Calculated properties

| crystal | space group | system | lab value | method | remark | result |
|---|---|---|---|---|---|---|
| Al₄Ga₂N₃As₃ | #156 | - | - | r²SCAN | - | cell parameter a 3.561 Å; c 17.71 Å |
| ordered Ba₁.₅Sr₀.₅Si₃ | #38 | - | - | r²SCAN | doubtful: the cell and its end members may not have kept one structure | mixing energy relative to Sr₂Si₃ and Ba₂Si₃ in the Cmcm structure 0.895 meV/atom |
| (112̄0) ordered YTe₀.₅Se₀.₅ surface | #194 | 10.2 Å film | - | PBEsol | - | mean density of states in a window of roughly ±0.2 eV centred on EF 0.616 states/eV per atom |
| BiIn₂Ni₂ | #156 | - | - | r²SCAN+SOC | - | mean density of states in a window of roughly ±0.4 eV centred on EF 0.489 states/eV per atom |
| AlLiSe₂ | #122 | neutral aluminum monovacancy (V_Al), 32-atom cell, from the pure elements | - | PBEsol+D3(BJ) | doubtful: it includes the strain energy of another functional's geometry | defect formation enthalpy ΔHf 5.25 eV |
| (1 0 1) Tl₂SeI₄ surface | #139 | 17.6 Å film | - | LDA | - | ionization energy 5.42 eV |
| Ni₈Nb | #139 | - | - | MACE-MPA-0 (machine-learned potential) | - | elastic modulus C44 119.2 GPa; Poisson's ratio from the Hill-averaged bulk and shear moduli 0.319; polycrystalline longitudinal sound velocity 6.038 km/s; transverse wave speed cT in a polycrystalline solid 3.111 km/s; elastic Debye temperature θD 457.8 K |
| D019 Mn3Ga | P63/mmc | Zr substituting for Mn, 1 in 18 | - | r²SCAN+rVV10 | not the ground state; doubtful: it includes the strain energy of another functional's geometry | substitution energy 0.96 eV |
| GaAl3P2As2 | Amm2 | - | - | PBEsol+D3 | - | elastic Debye temperature θD 417.0 K |
| Ge9C | Imm2 | (100) surface, 3.8 Å film | - | PBEsol | - | E_vac − E_CBM 4.31 eV |
| Sc₃LaO₆ | #146 | strontium on the lanthanum site (Sr_La), 1 in 4 | - | r²SCAN | - | cell parameter a 5.535 Å; c 14.38 Å; average bond length at the dopant site (3 nearest neighbors) 2.402 Å; relative change in mean atomic volume 0.107 % |
| Al₂Ni₃Co₃Nb₄ | #6 | - | - | BEEF-vdW | doubtful: the cell and its end members may not have kept one structure | mixing energy relative to Nb₂Co₃Al and Nb₂Ni₃Al in the P63/mmc structure -5.966 meV/atom |
| Fe₉YLa₂ | #166 | - | - | r²SCAN | - | mean density of states in a window of roughly ±0.4 eV centred on EF 0.778 states/eV per atom; degree of spin polarisation around EF -47.17 %; max. atomic spin moment ms 2.768 Bohr magnetons |
| InNb₄C₂P | #187 | - | - | SevenNet-0 (machine-learned potential) | - | ΔHf -0.63 eV per atom |
| (101̄1) Mg₂BaP₂O₈ surface | #147 | 12.0 Å film | - | r²SCAN | - | ionization energy 6.57 eV |
| Mg2ZnSi | Amm2 | (010) surface, 9.7 Å film | - | WC | doubtful | mean density of states in a window of roughly ±0.2 eV centred on EF 0.314 states/eV per atom |
| NbTi₂Zr₄N₇ | #166 | - | - | r²SCAN+rVV10+SOC | - | mean density of states in a window of roughly ±0.4 eV centred on EF 0.378 states/eV per atom |
| Pd₃Ti₅ | #123 | - | - | SevenNet-0 (machine-learned potential) | doubtful: it relaxed to a cell whose proportions differ from the given one's by over 8% | Voigt–Reuss–Hill shear modulus 19.55 GPa; Hill-averaged Young's modulus 56.20 GPa; elastic modulus C11 164.8 GPa; elastic modulus C12 145.0 GPa; elastic modulus C13 136.7 GPa; elastic modulus C33 178.1 GPa |
| LaIr2Al2 | P4/nmm | - | - | PET-OMat-S (machine-learned potential) | - | bulk modulus B0 126 GPa |
| (1 0 1) Pd₄RhY₅ surface | #123 | 13.5 Å film | - | HSE06 | doubtful: it includes the strain energy of another functional's geometry | surface energy γ 1.37 J/m² |
| W₂Ba₃O₉ | #167 | sodium on the barium site (Na_Ba), 1 in 6 | - | PBEsol | - | net magnetic moment of the simulation cell (spin only) 1 Bohr magnetons; max. atomic spin moment ms 0.199 Bohr magnetons |
| ZnSrO₂ | #33 | - | ZnSrO2 (Pnma): band gap = 3.95 eV (nanostructure, optical absorption edge) | B3LYP | - | calculated largest eigenvalue gap in the neighborhood of the Fermi level 3.945 eV; calculated energy of the lowest unoccupied state relative to the highest occupied state 3.945 eV |
| SnGeSSe₃ | #8 | isolated sheet, 2 layers | - | HSE06+D3(BJ) | - | calculated band gap 0.86 eV |
| ZrSeHI | R3m | sheet, 3 layers | - | PET-MAD-S 1.6+D3(BJ) (machine-learned potential) | - | cleaving energy 0.35 J/m² |
| NbNi2Al3 | P4/mmm | (110) surface, 6.0 Å film | - | WC | - | mean density of states in a window of roughly ±0.2 eV centred on EF 0.651 states/eV per atom |
| (1 0 0) SnNi₆TeSe surface | #107 | 3.7 Å film | - | HSE06 | - | calculated band gap 0.00 eV |
| Bi₅Sn₂Sr₄ | #2 | neutral bismuth monovacancy (V_Bi) (site 3 of 3), 33-atom cell, from the pure elements | - | r²SCAN+SOC | doubtful: it includes the strain energy of another functional's geometry | defect formation enthalpy ΔHf 0.54 eV |
| Mo₂InRbO₈ | #164 | fluorine on the oxygen site (F_O) (1-fold site), 1 in 24 | - | DD-PBE0 | doubtful | calculated largest eigenvalue gap in the neighborhood of the Fermi level 4.402 eV |
| NiCs₂Br₅ | #107 | - | - | PBEsol+DMFT | - | largest persistent d-electron local moment in the paramagnet 1.088 Bohr magnetons; maximum instantaneous local moment of a d shell 1.429 Bohr magnetons |
| LaZnSi | P63/mmc | (11-20) surface, 6.3 Å film | - | HSE12s | - | E_vac − EF 3.67 eV |
| alpha-Pd₃Nb | - | rhenium on the niobium site (Re_Nb), 1 in 9 | - | PBEsol | - | mean density of states in a window of roughly ±0.4 eV centred on EF 0.544 states/eV per atom |
| CaO2 | Immm | (001) surface, 11.4 Å film | - | PBEsol | - | surface energy γ 0.75 J/m² |